{"formula": "La2MgZn3", "sg": "P4/mmm, tetragonal", "xc": "LDA", "volume [Å³ per atom]": 21.4}
{"formula": "Co2PtNiCu4", "sg": "P3m1", "xc": "optB88-vdW", "average DOS within approximately ±0.2 eV of the Fermi level [states/eV per atom]": 0.899, "spin polarization P close to the Fermi level [%]": -51.43, "largest local magnetic moment (spin contribution) [Bohr magnetons]": 1.609}
{"formula": "FSeY", "sg": "P6_3/mmc, hexagonal", "case": "(11-20) facet, 5.9 Å thick film", "xc": "r²SCAN+SOC", "conduction band minimum below the vacuum level [eV]": 3.29}
{"formula": "Hf2S", "sg": "P6_3/mmc, hexagonal", "case": "(11-20) facet, 8.4 Å thick film", "xc": "PBEsol", "γ_surf [J/m²]": 2.01}
{"formula": "InLaZn2", "sg": "Pmma, orthorhombic", "case": "Cd_In center, 1/8 substitution", "xc": "r²SCAN", "average DOS within approximately ±0.4 eV of the Fermi level [states/eV per atom]": 0.411}
{"formula": "Al5NiRh6", "sg": "Cmmm, orthorhombic", "case": "Ge_Al center (site 1 of 3), 1/15 substitution", "xc": "PBEsol", "cell parameter a [angstrom]": 4.182, "b-axis length [angstrom]": 12.56, "unit-cell edge length c [angstrom]": 5.927, "mean dopant–neighbour distance over the 8 closest atoms [angstrom]": 2.542, "ΔV_atom/V_atom [%]": 0.151}
{"formula": "Zr2VS4Te2", "sg": "Cm", "case": "neutral H interstitial, 27-atom cell, from the pure elements", "xc": "HSE06+D3(BJ)", "remark": "doubtful: it includes the strain energy of another functional's geometry", "energy of formation [eV]": -0.56}
{"formula": "SrPd2Ga", "sg": "P63/mmc", "case": "(10-10) surface, 3.8 Å film", "xc": "HSEsol", "remark": "doubtful: it includes the strain energy of another functional's geometry", "γ_surf [J/m²]": 1.32}
{"formula": "Mo9NiSi6", "sg": "C2", "case": "neutral Ni-on-Mo antisite (6-fold site), 32-atom cell, from the pure elements", "xc": "r²SCAN+rVV10", "energy of formation [eV]": -0.81}
{"formula": "Pd4S5Se3", "sg": "P3m1, trigonal", "xc": "r²SCAN+D3(BJ)", "average DOS within approximately ±0.4 eV of the Fermi level [states/eV per atom]": 0.331, "enthalpy of mixing ΔH_mix from the P-3m1 end members PdSe2 and PdS2 [meV atom⁻¹]": 4.001}
{"formula": "Fe3MnNi5Pt4", "sg": "Cm, monoclinic", "xc": "PBEsol", "net spin moment [μB per atom]": 1.28}
{"formula": "CoAlGe", "sg": "P4/nmm", "case": "Si substituting for Ge, 1 in 8", "xc": "PBEsol", "average DOS within approximately ±0.4 eV of the Fermi level [states/eV per atom]": 0.473, "spin polarization P close to the Fermi level [%]": 12.22, "net spin magnetisation per cell [Bohr magnetons]": 3.164, "largest local magnetic moment (spin contribution) [Bohr magnetons]": 0.430}
{"formula": "CoPdPt2", "sg": "P4/mmm, tetragonal", "case": "(110) facet, 5.7 Å thick film", "xc": "PBEsol", "net spin moment [μB per atom]": 0.74}
{"formula": "CsCuCdSe2", "sg": "C2/m", "case": "neutral Cu vacancy, 30-atom cell", "xc": "r²SCAN", "average displacement of first-nearest-neighbor atoms away from the defect site [angstrom]": -0.027, "largest displacement magnitude among host-lattice atoms [angstrom]": 0.404}
{"formula": "alpha-TeO2", "sg": "P41212", "xc": "HSE06", "calculated smallest valence-to-conduction band gap at the same k-point [eV]": 4.203, "experimental value": "smallest direct gap 3.79 eV (alpha-TeO2 (paratellurite), powder, diffuse reflectance spectroscopy)"}
{"formula": "ScGaAl", "sg": "P-6m2", "case": "Ge substituting for Ga, 1 in 12", "xc": "HSE06", "remark": "doubtful", "substitution energy E_sub [eV]": 0.30}
{"formula": "post-perovskite MgGeO3", "sg": "Cmcm", "case": "Ti substituting for Mg, 1 in 6", "xc": "r²SCAN", "substitution energy E_sub [eV]": 1.60}
{"formula": "GeSeTe", "sg": "C2/m, monoclinic", "case": "atomically thin sheet, 1 ML", "xc": "HSE06+D3(BJ)", "remark": "doubtful", "workfunction [eV]": 4.77}
{"formula": "MoNbS2Se2", "sg": "Cm, monoclinic", "xc": "rVV10", "bulk elastic modulus [GPa]": 53}
{"formula": "CsCNSe", "sg": "Pnma", "case": "(010) surface, 15.9 Å film", "xc": "PBEsol", "γ_surf [J/m²]": 0.09}
{"formula": "Ca2GeS4", "sg": "P21", "xc": "HISS", "calculated widest band gap in the vicinity of the Fermi level [eV]": 4.111, "calculated HOMO-LUMO energy gap ΔE_HL [eV]": 4.111}
{"formula": "YPt2Ga", "sg": "P63/mmc", "xc": "HSE06", "calculated band gap [eV]": 0.00}
{"formula": "As2Ga5P3", "sg": "C2, monoclinic", "case": "(100) facet, 4.4 Å thick film", "xc": "r²SCAN", "calculated band gap [eV]": 0.29, "experimental value": "bulk GaAs0.4P0.6 (alloy, F-43m): band gap 2.1 eV (300 K)"}
{"formula": "AgIr2Mg6", "sg": "P-3m1, trigonal", "case": "(11-20) facet, 4.5 Å thick film", "xc": "HISS", "remark": "doubtful: it includes the strain energy of another functional's geometry", "γ_surf [J/m²]": 0.88}
{"formula": "HgS2Zr", "sg": "R-3m, rhombohedral", "case": "(11-20) facet, 5.4 Å thick film", "xc": "HSE06", "γ_surf [J/m²]": 0.63}
{"formula": "AlMgPt2", "sg": "I4/mmm, tetragonal", "case": "V_Al^× center, 32-atom supercell", "xc": "r²SCAN", "average DOS within approximately ±0.4 eV of the Fermi level [states/eV per atom]": 0.213}
{"formula": "SrCuSn2", "sg": "Cmcm", "xc": "PBEsol", "cell parameter a [angstrom]": 4.538, "b-axis length [angstrom]": 19.26, "unit-cell edge length c [angstrom]": 4.521, "volumetric mass density [g cm⁻³]": 6.532, "mean nearest-neighbour distance [angstrom]": 2.800, "minimum distance between any two atoms [angstrom]": 2.544, "experimental value": "a = 4.57, b = 19.55, c = 4.52 Å (diffraction, on the paper's own axes)"}
{"formula": "Al2GeMgO6", "sg": "C2/c, monoclinic", "case": "(110) facet, 12.5 Å thick film", "xc": "HSE06", "calculated smallest valence-to-conduction band gap at the same k-point [eV]": 3.599}
{"formula": "PdZn8Zr3", "sg": "Cm, monoclinic", "xc": "r²SCAN", "average DOS within approximately ±0.4 eV of the Fermi level [states/eV per atom]": 0.562}
{"formula": "AlCaGaIr", "sg": "R3m, rhombohedral", "case": "(11-20) facet, 4.3 Å thick film", "xc": "PBEsol", "workfunction [eV]": 3.04}
{"formula": "CrP2Ru", "sg": "Pmc2_1, orthorhombic", "case": "(110) facet, 8.1 Å thick film", "xc": "r²SCAN", "net spin moment [μB per atom]": 0.70}
{"formula": "B2Ba2CaPt7", "sg": "C2/m, monoclinic", "case": "Pt_i^× center, 36-atom supercell", "xc": "HSE06", "average DOS within approximately ±0.4 eV of the Fermi level [states/eV per atom]": 0.205}